Calculations on the Nb-Pt-Cu compound NbPt5Cu2 [I4/mmm] with MS-PBEl (remark: doubtful: the average over energy may be far from the value at the Fermi level itself, and can even change the other way) yield a density of electronic states g(E) within roughly 0.2 eV on either side of the Fermi level of 0.494 states/eV per atom. Calculations on the magnesium cadmium tin selenide MgCd2Sn2Se5 [R-3m] (ordered, space group R-3m, 40% unlike pairs) with DFT-PBEsol yield a ΔE relative to the R3m ordered structure (20% unlike pairs) of 0.897 meV/atom. With PBE0, we obtain for ordered Ba0.5Sr0.5TlI3 [R3] (uniaxially strained by +4.5% along [0001]) a calculated band gap of 4.80 eV. Calculations on the Eu-Pd compound EuPd5 [P6/mmm] (constrained to the EuNi5 lattice) with PBEsol+SOC yield a density of electronic states g(E) within roughly 0.2 eV on either side of the Fermi level of 1.470 states/eV per atom, a highest spin moment of any atom of 6.306 μ_B and a maximum absolute local orbital moment of 0.773 μ_B. Calculations on SnSc4Te7 [P-3m1] with vdW-DF2 yield an electron effective mass m* of 1.04 mₑ. Calculations on C16H4Cl4N4 [P-1] with HSE06+D3(BJ) yield an electron effective mass m* of 5.43 mₑ. With optB88-vdW, we obtain for Ag2 Mg1 Se1 Sn1 Te3 [Ama2] (remark: doubtful: it includes the strain energy of another functional's geometry) a ΔE relative to the Cm ordered structure (50% unlike pairs) of 3.711 meV/atom. With DFT-PBEsol, we obtain for the potassium manganese arsenide KMnAs [P4/nmm] (at 4.5 GPa) a V/N of 19.1 Å³/atom. With PBEsol+U, we obtain for SrPd2Si2 [P4/nmm] a V/N of 18.1 Å³/atom. With DFT-PBEsol, we obtain for ordered HfSn0.5Ge0.5O4 [Pmmn] a ΔH_f of -2.64 eV per atom. With vdW-DF2, we obtain for BaMgInGa2 [F222] (remark: doubtful: it includes the strain energy of another functional's geometry) a ΔH_f of -0.35 eV per atom. Calculations on Cu2 Ge1 Sb2 Sr1 [P-3m1] (biaxial ε_∥ = -1%, (0001) plane) with DFT-HSE06 yield an elastic strain energy of 1.739 meV/atom and an average of the two in-plane principal stresses (tension taken as positive) of -1.215 GPa. Calculations on ordered In0.625Ga0.375Sb [C2/m] with DFT-PBEsol yield a V/N of 25.8 Å³/atom. With DFT-HSE06, we obtain for Cs2KYBr6 [P4/mmm] (P4/mmm order with 67% unlike pairs) a configurational energy (Fm-3m ordering taken as zero) of 47.14 meV/atom. With DFT-r2SCAN, we obtain for La2Ti2SiO9 [C2/m] a length of lattice vector a of 17.04 Å, a b-axis length of 5.754 Å, a length of lattice vector c of 7.643 Å, a theoretical density of 5.186 g/cc, an avg. NN distance r_NN of 1.864 Å and a lattice angle β of the conventional cell of 111.1 °. Experimentally, it has a = 17.029, b = 5.742, c = 7.631 Å (diffraction structure determination, on the paper's own axes). Calculations on the Sc-Ni-Hg compound Sc3Ni2Hg [P4/mmm] with PBEsol+DMFT yield a largest persistent d-electron local moment in the paramagnet of 0.066 μ_B, a largest instantaneous d-electron local moment of 1.011 μ_B and a ratio of the quasiparticle effective mass to the band mass of 1.124. With HISS+SOC, we obtain for ordered Mg0.2Hg0.8Se0.2Te0.8 [Imm2] a V/N of 32.7 Å³/atom. With DFT (LDA), we obtain for C20H19NO4 [P-1] (-3.6% (010) biaxial strain, out-of-plane dimension fixed) (remark: doubtful) an electron effective mass m* of 5.83 mₑ. With DFT-PBEsol, we obtain for the calcium nickel silicide CaNi3Si2 [P6/mmm] a density of electronic states g(E) within roughly 0.2 eV on either side of the Fermi level of 0.624 states/eV per atom. With DFT-r2SCAN, we obtain for the Ba-Ca-Pb compound BaCaPb [Pnma] (biaxial ε_∥ = -1%, (100) plane) a calculated band gap of 0.52 eV. With PBEsol+SOC, we obtain for U3O8 (triuranium octaoxide) [Cmmm] (biaxial ε_∥ = +2.25%, (010) plane) (remark: doubtful) a total magnetic moment per atom of 0.10 μ_B/atom. With r2SCAN50+SOC, we obtain for Br3 C3 N3 [C2/c] a calculated band gap of 7.43 eV. Calculations on CsKCu2C4 [P4/mmm] (+1% biaxial strain in the (001) plane) with DFT-PBEsol yield a calculated minimum direct band gap of 1.750 eV. With DFT-r2SCAN, we obtain for ordered GaP0.2As0.6Sb0.2 [Imm2] a longitudinal sound velocity v_l (polycrystalline) of 5.042 km/s, a transverse sound velocity v_t of the polycrystalline aggregate of 2.978 km/s and a Debye characteristic temperature from elastic data of 343.7 K.